First-principles data

OFR2 predicts that LaLiCu₂Ni₂ (P3̄m1, #164) has a mean density of states in a window of roughly ±0.2 eV centred on EF of 0.573 states/eV per atom.
PET-OMAD-S (machine-learned potential) predicts that RuPt (P4/mmm, #123) (applied [001]–[100] shear of +1.12%) has an energy difference ΔE with respect to the unstrained lattice of 1.110 meV/atom and a shearing stress (τ) of 2.223 GPa.
r²SCAN predicts that MgCo₂ (Fd3̄m, #227) (parallel spin alignment) has an average volume per atom of 13.4 Å³/atom.
LAK gives calcium fluorotitanate (CaTiF₆) (Fm3̄m, #225) (remark: doubtful: it includes the strain energy of another functional's geometry) an E_form of -3.99 eV/atom.
rev-vdW-DF2 predicts that TaMo₃S₈ (Imm2, #44) (keeping the TaMo₃Se₈ lattice) has a mean density of states in a window of roughly ±0.4 eV centred on EF of 0.278 states/eV per atom.
r2SCAN+D4 predicts that C6H10O6 (C2) (at 6 GPa) (remark: doubtful) has an electron effective mass m* of 5.30 mₑ.
r²SCAN predicts that Sr₄PSbICl (P1̄, #2) (ordered variant in P1̄) has a ΔE relative to the P2/m configuration of -4.013 meV/atom.
MACE-MPA-0 (machine-learned potential) gives NbVB₆ (Cm, #8) an E_form of -0.37 eV/atom.
r²SCAN gives Mn₄TaNbO₉ (P3c1, #158) an average volume per atom of 11.7 Å³/atom.
r²SCAN gives C₂H₆N₄Se₂ (P2₁/c, #14) a directionally averaged hole effective mass (harmonic mean) of 1.419 mₑ.
r²SCAN gives Mo2Co3Si (P63/mmc) (on the lattice of Mn2Co3Si) (remark: doubtful: two programs disagree under PBEsol) a mean density of states in a window of roughly ±0.4 eV centred on EF of 1.179 states/eV per atom.
r²SCAN gives Ti3NbC2N2 (R3m) a mean density of states in a window of roughly ±0.2 eV centred on EF of 0.358 states/eV per atom.
SevenNet-l3i5 (machine-learned potential) gives Ni7CuN2 (P4/mmm) an E_form of 0.01 eV/atom.
r²SCAN gives ordered MgZr₀.₅Ti₀.₅O₃ (R3, #146) ((112̄0) plane strained biaxially by -1.2%) a (112̄0) out-of-plane strain of 0.897 %.
PET-OMAD-S (machine-learned potential) predicts that ordered AgIn₀.₅Ga₀.₅Se₂ (I4̄, #82) has an E_form of -0.30 eV/atom.
BEEF-vdW predicts that Mn₆NiBi₂ (P6̄2m, #189) (remark: not the ground state) has a calculated bandgap energy of 0.00 eV.
HSE gives orthorhombic antiperovskite Sr₃SiO ((001) plane strained biaxially by +1.2%) a calculated min. direct gap of 0.863 eV. Measurements on Sr3SiO (Pnma) find an optical gap of 0.84 eV (from a Tauc plot for a direct gap, at room temperature, by diffuse reflectance, on a pressed powder).
HSE gives Zr₄PdNi (I422, #97) an average volume per atom of 19.2 Å³/atom.
r²SCAN gives CaNaAuGeS₄ (C2, #5) (keeping the CaAgAuGeS₄ lattice) a calculated min. direct gap of 1.925 eV.
MACE-MPA-0 (machine-learned potential) predicts that Hf4Ru5Li (P4/mmm) (remark: without LO-TO splitting) has a highest phonon wavenumber at q = 0 (without LO–TO splitting) of 451 cm⁻¹.
GGA-PBEsol predicts that Ni₃Cu₂ (R3̄m, #166) has an average volume per atom of 10.7 Å³/atom.
rev-vdW-DF2 predicts that Y₆SiC₂I₆ (C2/m, #12) has an average volume per atom of 28.4 Å³/atom.
r2SCAN+rVV10 predicts that NiWSb₂ (P6₃/mmc, #194) has an average volume per atom of 18.5 Å³/atom.
BEEF-vdW gives MnFe₆Pd (Pmm2, #25) a net magnetization of 2.38 μB per atom.